Computed values

Task: estimate the OFR2 result for Hf substituting for Zr (site 2 of 3) in Zr5N2 in P-1 (1 in 20).
Answer: density of states N(E) averaged over approximately EF ± 0.4 eV 0.679 states/eV per atom

Task: estimate the HSE06+D3 result for SrMg2I6 in C2/m.
Answer: mean interlayer spacing ⟨d⟩ 7.187 Å

Q: What does r2SCAN meta-GGA give for Re substituting for Mn (8-fold site) in Mn3Al4 in I4/mmm (1 in 15) (remark: doubtful: the cells may be in different spin or electronic states, so their differences needn't come from the stated change)?
A: The unit cell dimension a is 3.087 Å, the lattice parameter c is 21.14 Å, the average distance from the impurity site to the 8 nearest atoms is 2.630 Å and the lattice volume change on a per-atom basis is -0.474 %.

Task: estimate the DFT (PBEsol) result for the Mn5Co(10-10) surface in P-62m, #189 (thickness t = 7.4 Å) (remark: doubtful).
Answer: surface energy per unit area 3.25 J m⁻²

Q: What does AM05 give for the Ga3Al2PSb4(11-20) surface in R3m, #160 (thickness t = 6.4 Å) (remark: doubtful: it includes the strain energy of another functional's geometry)?
A: The surface energy per unit area is 0.56 J m⁻².

Q: What does r2SCAN meta-GGA give for a 2D form of TiTe5 in Cmcm, #63 (1L)?
A: The density of states N(E) averaged over approximately EF ± 0.2 eV is 0.108 states/eV per atom.

Q: What does DFT (PBEsol) give for the WSb2S(110) surface in C2/m, #12 (thickness t = 9.4 Å)?
A: The WF is 4.37 eV.

Task: estimate the r2SCAN meta-GGA result for the (010) surface of K4ThO4 in C2/m (7.5 Å film).
Answer: theoretical VBM–CBM gap 1.65 eV

Task: estimate the r2SCAN+rVV10 result for the CoRhAs2(010) surface in P2_1/m, #11 (thickness t = 5.3 Å) (remark: doubtful: it includes the strain energy of another functional's geometry).
Answer: surface energy per unit area 1.56 J m⁻²

Q: What does rVV10 give for a sheet of Sc2CF2 in P-3m1 (1 layer)?
A: The ionization potential (IP) is 5.12 eV.

Q: What does HSE06 hybrid DFT give for Ba2MgUO6 in Fm-3m, #225?
A: The theoretical largest eigenvalue gap in the neighborhood of the Fermi level is 3.942 eV and the theoretical energy gap between occupied and unoccupied states is 3.942 eV.

Q: What does optB88-vdW give for BaAl2Ge2 in Fmmm, #69?
A: The density of states N(E) averaged over approximately EF ± 0.4 eV is 0.242 states/eV per atom.

Task: estimate the HSE06 hybrid DFT result for the Ti2PtAl3(100) surface in Cmmm, #65 (thickness t = 9.5 Å).
Answer: WF 4.03 eV

Q: What does r2SCAN meta-GGA give for Au3Sn2Bi in P21/m?
A: The formation energy from the elements is -0.05 eV/atom.

Task: estimate the HSE06+D3(BJ) result for a 2D form of Nb2WS4Se2 in Cm, #8 (1L).
Answer: density of states N(E) averaged over approximately EF ± 0.2 eV 0.498 states/eV per atom

Task: estimate the r2SCAN meta-GGA result for Ir replacing Ru (IrRu) (14-fold site) in CaNb2Ru3 in P4/mmm, #123 (sublattice concentration 1/12).
Answer: density of states N(E) averaged over approximately EF ± 0.4 eV 0.742 states/eV per atom

Task: estimate the sX-LDA result for the RbCO2(010) surface in Pbam, #55 (thickness t = 11.3 Å) (remark: doubtful: it includes the strain energy of another functional's geometry).
Answer: surface energy per unit area 1.80 J m⁻²

Experimentally, InTe (P63/mmc) has a band gap of 2.1 eV (film, 1 layer, scanning tunnelling spectroscopy).
Q: What does rVV10 give for a 2D form of indium monotelluride in R-3m, #166 (2 monolayers)?
A: The theoretical VBM–CBM gap is 0.64 eV.

Q: What does optB86b-vdW give for Hf replacing Sc (HfSc) (next to 12 Co, 1 Sc and 3 Zr) in Sc3ZrCo8 in R3m, #160 (sublattice concentration 1/9) (remark: doubtful: it includes the strain energy of another functional's geometry)?
A: The energy of substitution is -0.05 eV.

Task: estimate the DFT (PBEsol) result for H replacing O (HO) (site 2 of 2) in a sheet of molybdenum dichloride dioxide (sublattice concentration 1/8).
Answer: E_vac − E_CBM 5.53 eV

Q: What does PBEsol+D3(BJ) give for the lithium superoxide(001) surface in Pbca, #61 (thickness t = 7.4 Å)?
A: The ionization potential (IP) is 4.73 eV.

Q: What does DFT (PBEsol) give for the CsLuTe2(11-20) surface in P6_3/mmc, #194 (thickness t = 11.0 Å)?
A: The theoretical VBM–CBM gap is 1.31 eV.

Q: What does DFT (PBEsol) give for Mg2MnRh3 in P4/mmm, #123?
A: The density of states N(E) averaged over approximately EF ± 0.4 eV is 0.745 states/eV per atom and the maximum spin magnetic moment on a single atom is 3.237 μB.

Q: What does SOGGA give for Ag3PTe4 in Pmn2_1, #31 (remark: doubtful: it includes the strain energy of another functional's geometry)?
A: The formation energy from the elements is 0.13 eV/atom.

Q: What does DFT (PBEsol) give for La3ZnIn2 in P4/mmm?
A: The elastic tensor component C33 is 66.24 GPa, the elastic tensor component C44 is 39.64 GPa, the Poisson's ratio from the Hill-averaged bulk and shear moduli is 0.306, the polycrystalline longitudinal sound velocity is 3.431 km/s, the transverse acoustic velocity vT in polycrystalline form is 1.812 km/s and the Debye temperature from elastic wave velocities is 198.7 K.

Measurements on undoped MgMoO4 (C2/m) find a band gap of 4.97 eV (single crystal, optical absorption edge).
Task: estimate the HSE06 hybrid DFT result for Zr replacing Mo (ZrMo) in wolframite-type magnesium molybdate in P2/c, #13 (doped with 12.5% zirconium).
Answer: theoretical largest eigenvalue gap in the neighborhood of the Fermi level 1.973 eV, theoretical energy gap between occupied and unoccupied states 0.654 eV, total spin magnetic moment of the cell 2 μB and maximum spin magnetic moment on a single atom 0.476 μB

Task: estimate the TASK result for Sb replacing Si (SbSi) in orthorhombic bismuth metasilicate in Cmc2_1, #36 (sublattice concentration 1/4).
Answer: theoretical largest eigenvalue gap in the neighborhood of the Fermi level 2.171 eV and theoretical energy gap between occupied and unoccupied states 0.979 eV

Q: What does r2SCAN meta-GGA give for the SrRh2O6(11-20) surface in P-31m, #162 (thickness t = 7.8 Å)?
A: The density of states N(E) averaged over approximately EF ± 0.2 eV is 0.223 states/eV per atom, the DOS spin polarization near EF is -91.09 % and the maximum spin magnetic moment on a single atom is 0.481 μB.

Task: estimate the PET-MAD-S 1.6 (machine-learned potential) result for the (001) surface of Ti3Zn2O in P4132 (5.1 Å film).
Answer: surface energy per unit area 2.19 J m⁻²

Task: estimate the DFT-LDA result for the (100) surface of LaAu2GaSn in P4/nmm (6.8 Å film) (remark: doubtful: it includes the strain energy of another functional's geometry).
Answer: surface energy per unit area 1.18 J m⁻²

Q: What does r2SCAN+SOC give for Ta4WMo3 in Pmmm, #47?
A: The density of states N(E) averaged over approximately EF ± 0.4 eV is 0.769 states/eV per atom.

Experiment gives FeF2 (rutile, P42/mnm) an ordered moment of 3.93 μB (single crystal, for Fe, high-energy nonresonant magnetic x-ray diffraction).
Task: estimate the HSE06 hybrid DFT result for pyrite-type iron(II) fluoride.
Answer: theoretical largest eigenvalue gap in the neighborhood of the Fermi level 3.315 eV, theoretical energy gap between occupied and unoccupied states 3.315 eV and maximum spin magnetic moment on a single atom 3.754 μB